Crystal; Symmetry; System; Method; Result; measured
AgTi3; No. 223; -; DFT (PBEsol); average DOS within approximately ±0.4 eV of the Fermi level 1.249 states/eV per atom; -
CdN4NiSn2; No. 82; 1 + 1 superlattice; LAK; total magnetic moment per atom 0.25 μB per atom; -
CoPtRhW; No. 40; 1 + 1 superlattice; DFT (PBEsol); heat of formation -0.22 eV atom⁻¹; -
CoCuLaSi2; No. 129; -; PET-OMat-S (machine-learned potential); "polycrystalline shear modulus in the Voigt-Reuss-Hill approximation 49.59 GPa; Young's modulus (Voigt–Reuss–Hill average) 129.6 GPa; elastic constant C11 177.1 GPa; elastic constant C12 63.67 GPa; elastic constant C13 87.63 GPa; elastic constant C33 173.0 GPa"; -
AlCoGe; No. 62; -; DFT (PBEsol); average DOS within approximately ±0.4 eV of the Fermi level 0.534 states/eV per atom; -
MnNiSSe; No. 115; 4 + 4 superlattice; rev-vdW-DF2; average volume per atom 17.2 Å^3/atom; -
Ni2Rh4TaW; No. 38; 1 + 1 superlattice; r2SCAN meta-GGA; heat of formation -0.36 eV atom⁻¹; -
ordered AlSb0.5As0.5; No. 65; 1 + 1 superlattice; DFT-LDA; heat of formation -0.24 eV atom⁻¹; -
Co2GeLaSiZr; No. 10; 1 + 1 superlattice; MACE-MPA-0 (machine-learned potential); "polycrystalline shear modulus in the Voigt-Reuss-Hill approximation 59.65 GPa; Young's modulus (Voigt–Reuss–Hill average) 151.9 GPa; νH 0.273; polycrystalline longitudinal sound velocity 5.305 km s⁻¹; transverse acoustic velocity vT in polycrystalline form 2.965 km s⁻¹; Debye temperature from elastic constants 372.9 K"; -
ordered LaCuZn2Si0.5Ge0.5; No. 25; 1 + 1 superlattice; PET-OMat-S (machine-learned potential); "polycrystalline shear modulus in the Voigt-Reuss-Hill approximation 39.97 GPa; Young's modulus (Voigt–Reuss–Hill average) 103.0 GPa; νH 0.288; polycrystalline longitudinal sound velocity 4.450 km s⁻¹; transverse acoustic velocity vT in polycrystalline form 2.427 km s⁻¹; Debye temperature from elastic constants 303.2 K"; -
InRu2W; No. 225; -; PET-OMat-S (machine-learned potential); "elastic constant C11 206.3 GPa; elastic constant C12 231.9 GPa; elastic constant C44 62.91 GPa; maximum phonon frequency at Γ (simulation cell) 198.7 cm-1"; -
KNaYb2Se4; P-6m2; 1 + 1 superlattice; r2SCAN-L; mh* (harmonic average over directions) 0.530 mₑ; -
CsScO2; R-3m; -; LDA (VWN); mh* (harmonic average over directions) 0.974 mₑ; -
CPSn2Ti4; No. 187; 2 + 2 superlattice; PET-OMat-S (machine-learned potential); average volume per atom 16.5 Å^3/atom; -
Nb2C; P-3m1; -; DFT (PBEsol); heat of formation -0.55 eV atom⁻¹; Nb2C (Co2N type): formation enthalpy = -44.5 kcal/mol (298 K)
BaAg2Ge2; I4/mmm; -; PET-MAD-S 1.6 (machine-learned potential); average volume per atom 22.8 Å^3/atom; volume = 22.42 Å³/atom (diffraction)
ordered Mo1.5W1.5Ge; No. 155; 1 + 1 superlattice; WC; average DOS within approximately ±0.4 eV of the Fermi level 0.487 states/eV per atom; -
ordered Si0.5Ge0.5O2; No. 17; 4 + 4 superlattice; HSE06 hybrid DFT; theoretical electronic band gap 6.08 eV; -
Ca2CdGa6Li; No. 115; 1 + 1 superlattice; AM05; average DOS within approximately ±0.4 eV of the Fermi level 0.315 states/eV per atom; -
ordered In0.5Ga0.5Se; -; freestanding sheet; r2SCAN+D3(BJ); theoretical smallest direct gap 2.106 eV; -
CHf6N; No. 149; -; MS-B86bl; average DOS within approximately ±0.4 eV of the Fermi level 0.673 states/eV per atom; -
In2AlGaSe6; R3m; 1 + 1 superlattice; r2SCAN+D3(BJ); mh* (harmonic average over directions) 0.733 mₑ; -
NaInSe2; R-3m; -; DFT (PBEsol); "theoretical density 5.153 g/cc; mean nearest-neighbour distance 2.824 Å; lattice constant a 3.973 Å; unit-cell parameter c 20.92 Å; average distance between In and its 6 nearest neighbours 2.763 Å"; a = 3.972, c = 20.89 Å (diffraction)
lanthanum sulfide; No. 11; -; r2SCAN meta-GGA; "absorption edge at α = 10 μm⁻¹ 3.052 eV; reflectance at 589 nm 22.59 %; refractive index at 589 nm 2.811; absorption index k at 589 nm 0.041; refractive index at 193 nm 2.175; absorption index k at 193 nm 1.860"; La2S3 (γ, Th3P4-defect structure, I-43d): refractive index = 2.8 (at 550 nm)